First-principles data

ordered BaMgSi₀.₂₅Ge₀.₇₅ (Pm, monoclinic) by HSE06 hybrid DFT => theoretical E_gap 0.4 eV
L21 AlMn₂Ti, (1 1 0) facet, 4.2 Å film by PBEsol+DMFT => theoretical E_gap 0.0 eV
Pd2AuAg2In2 (C2/m), (100) surface, 13.7 Å film by DFT (PBEsol) => theoretical E_gap 0.0 eV
ZnIrYCa (C2, monoclinic) by r2SCAN meta-GGA => theoretical E_gap 0.0 eV
ordered Zn₀.₅Cd₁.₅GePbAs₄ (C2, monoclinic) by r2SCAN meta-GGA => theoretical E_gap 0.0 eV
IrSb2 (P21/c), (001) surface, 9.1 Å film by DFT (PBEsol) => theoretical E_gap 0.0 eV [measured: bulk IrSb2 (P21/c): band gap 0.98 eV (polycrystal, from high-temperature transport measurements)]
AuZr₈ (I4/mmm, tetragonal), (0 0 1) facet, 8.4 Å film by r2SCAN+SOC => theoretical E_gap 0.0 eV
Al₂In₃N₂P₃ (R3m, rhombohedral), (112̄0) facet, 5.7 Å film by DFT (PBEsol) => theoretical E_gap 0.8 eV